First-principles data

At the r2SCAN+rVV10 level, La3Si3H2 [Cmcm] shows a volume of 19.8 Å³ per atom.
At the r2SCAN+rVV10 level, Ga₂MgTe₂S₂ [R3̄m, rhombohedral] shows a volume of 25.9 Å³ per atom.
According to r2SCAN+rVV10, Bi₂Au₃Na₂K [R3̄m, rhombohedral] has a volume of 26.6 Å³ per atom.
According to r²SCAN, CaBi [Pm-3m] has a volume of 31.0 Å³ per atom.
At the r2SCAN+rVV10 level, In₃P₂SBr [Pmn2₁, orthorhombic] shows a volume of 27.3 Å³ per atom.
At the r²SCAN level, Li2PbGeS4 [Cmmm] shows a volume of 18.8 Å³ per atom.
According to GGA-PBEsol, OsAcN₂ [P4/mmm, tetragonal] has a volume of 14.9 Å³ per atom.
According to r²SCAN, AlBe₂Pd [Fm3̄m, cubic] has a volume of 11.3 Å³ per atom.
At the r2SCAN+rVV10 level, Li2PtBi [F-43m] shows a volume of 17.0 Å³ per atom.
At the r²SCAN level, SrPo₂ [I4/mcm, tetragonal] shows a volume of 38.3 Å³ per atom.
At the r²SCAN level, ZrLi₂TeO₆ [R3, rhombohedral] shows a volume of 10.7 Å³ per atom. Experiment gives it a volume of 10.69 Å³/atom (diffraction).
According to r²SCAN, Ni₁₁P₅ [P1, triclinic] has a volume of 11.2 Å³ per atom.
At the r²SCAN level, yttrium sesquicarbide (Y₂C₃) [I4̄3d, cubic] shows a volume of 14.0 Å³ per atom.
At the r2SCAN+rVV10 level, ZnI2 [P-4m2] shows a volume of 35.9 Å³ per atom.
According to r2SCAN+rVV10, OsRuGe₃ [Pnc2, orthorhombic] has a volume of 15.2 Å³ per atom.
At the r2SCAN+rVV10 level, YGaC [Cmcm] shows a volume of 15.9 Å³ per atom.
According to r2SCAN+rVV10, PdTeSe [Cc, monoclinic] has a volume of 22.6 Å³ per atom.
At the r²SCAN level, NiZr₃Hf₃Te₂ [P6̄2m, hexagonal] shows a volume of 20.8 Å³ per atom.
At the r²SCAN level, Ba₄NaB₃P₆ [Im3̄m, cubic] shows a volume of 28.9 Å³ per atom.
According to GGA-PBEsol, CdPd₂Y [Fm3̄m, cubic] has a volume of 18.5 Å³ per atom.
At the r2SCAN+rVV10 level, CrRb₂Cl₆ [I4/mmm, tetragonal] shows a volume of 25.8 Å³ per atom.
According to r2SCAN+rVV10, Mg3SiN [Pm-3m] has a volume of 15.0 Å³ per atom.
According to r²SCAN, GaZn₄PS₄ [I4̄, tetragonal] has a volume of 19.9 Å³ per atom.
At the r2SCAN+rVV10 level, IrScGe [Pnma, orthorhombic] shows a volume of 16.5 Å³ per atom.
At the r²SCAN level, ZnMo₂Ti₄Ge [R3m, rhombohedral] shows a volume of 15.6 Å³ per atom.
At the r²SCAN level, AgPtHf₄ [P4/mmm, tetragonal] shows a volume of 19.9 Å³ per atom.
According to r2SCAN+rVV10, TlPd [P6/mmm, hexagonal] has a volume of 21.2 Å³ per atom.
According to r²SCAN, NiLaGe [P6₃/mmc, hexagonal] has a volume of 21.2 Å³ per atom.
According to r2SCAN+D4, zirconium(IV) chloride (ZrCl₄) [Imma, orthorhombic] has a volume of 27.5 Å³ per atom. When ZrCl4 (P2/c) is measured, the volume is 27.82 Å³/atom (diffraction).
At the r2SCAN+rVV10 level, AuRb₂Sb [Cmcm, orthorhombic] shows a volume of 36.5 Å³ per atom.
At the LDA level, AlNb₃B₅ [P6̄2m, hexagonal] shows a volume of 10.0 Å³ per atom.
According to r2SCAN+D4, HgAg₂SI₂ [Cmc2₁, orthorhombic] has a volume of 31.1 Å³ per atom. Experiment gives it a volume of 30.60 Å³/atom (diffraction).